Simulation summary

Q: What does DFT-r2SCAN give for Hf2ZrTiO8 (Cm)?
A: The calculated E_gap is 3.35 eV.

Task: estimate the DFT-PBEsol result for Cu2ScAlO4 (P-3m1).
Answer: theoretical density 4.842 g cm⁻³, ⟨dNN⟩ 1.878 angstrom, unit-cell edge length a 3.028 angstrom, lattice parameter c 11.36 angstrom and average Sc-site bond length (6 nearest neighbors) 2.063 angstrom

Task: estimate the DFT-PBEsol result for Ba₂S₆TaY (Fm3̄m, No. 225) (at 4 GPa).
Answer: V/N 23.9 A^3/atom

Task: estimate the PET-MAD-S 1.6 (machine-learned potential) result for AlGa₂N₃ (P3m1, No. 156) (-1.6% biaxial strain parallel to (101̄0)).
Answer: V/N 10.8 A^3/atom

Q: What does DFT (LDA) give for Hg₂Te₃Zn (C2, No. 5) (+1% [100] uniaxial strain) (remark: doubtful)?
A: The directional harmonic mean hole mass ⟨1/mh*⟩⁻¹ is 0.481 mₑ.

Q: What does DFT-HSE06 give for ordered AlAs₀.₅Sb₀.₅ (P4̄m2, No. 115)?
A: The calculated E_gap is 1.44 eV.

Task: estimate the DFT (LDA) result for PbO (lead(II) oxide) (Cmce, No. 64) (fixed SnO cell).
Answer: calculated E_gap 1.41 eV
In experiments on unstrained PbO (tetragonal alpha-PbO, P4/nmm), the band gap is 1.9 eV (optical measurement).

Q: What does PET-OMat-S (machine-learned potential) give for B7N2P3As2 (Imm2)?
A: The G_VRH is 120.5 GPa, the E_Hill is 292.5 GPa, the Poisson's ratio (Voigt–Reuss–Hill average) is 0.213, the theoretical Vickers hardness (Hv, empirical model) is 18.20 GPa, the longitudinal sound speed in the polycrystalline material is 9.233 km/s and the aggregate shear-wave velocity VS is 5.573 km/s.

Task: estimate the PET-OMat-S (machine-learned potential) result for Ag₂Mg₃S₄ (P4̄3m, No. 215).
Answer: G_VRH 14.70 GPa, E_Hill 40.19 GPa, second-order elastic constant C11 66.55 GPa, second-order elastic constant C12 42.17 GPa, second-order elastic constant C44 16.66 GPa and Poisson's ratio (Voigt–Reuss–Hill average) 0.367

Q: What does DFT-r2SCAN give for CaLaO₆Ti₂ (Fm3̄m, No. 225)?
A: The DOS within ~0.2 eV of EF is 0.262 states/eV per atom.

Task: estimate the DFT-PBEsol result for Al₂CrN₃ (Pmmn, No. 59) (fixed TiAl₂N₃ cell).
Answer: largest atomic spin magnetic moment 2.434 μ_B

Q: What does DFT-PBE give for ordered MoSe₀.₇₅Te₁.₂₅ (Pm, No. 6) (+1% biaxial strain parallel to (001))?
A: The DOS within ~0.4 eV of EF is 0.352 states/eV per atom.

Task: estimate the r2SCAN+D3(BJ)+SOC result for Rb (Im-3m).
Answer: incompressibility 3 GPa
In the lab, Rb (Im-3m) shows a bulk modulus of 2.6 GPa (cubic, 298 K).

Q: What does DFT-PBEsol give for Cs₂IrCl₆ (cesium hexachloroiridate(IV)) (Fm3̄m, No. 225)?
A: The magnetization M is 0.11 μB/atom.

Q: What does HSE06@PBE give for fluorite silica?
A: The calculated direct band gap is 3.569 eV.
In experiments on SiO2 (P42/mnm), the optical gap is 8.75 eV (single crystal, 290 K, optical absorption threshold).

Q: What does SevenNet-0 (machine-learned potential) give for Al₆BaHfNi₄ (P6/mmm, No. 191) (+1.2% biaxial strain parallel to (0001))?
A: The V/N is 16.5 A^3/atom.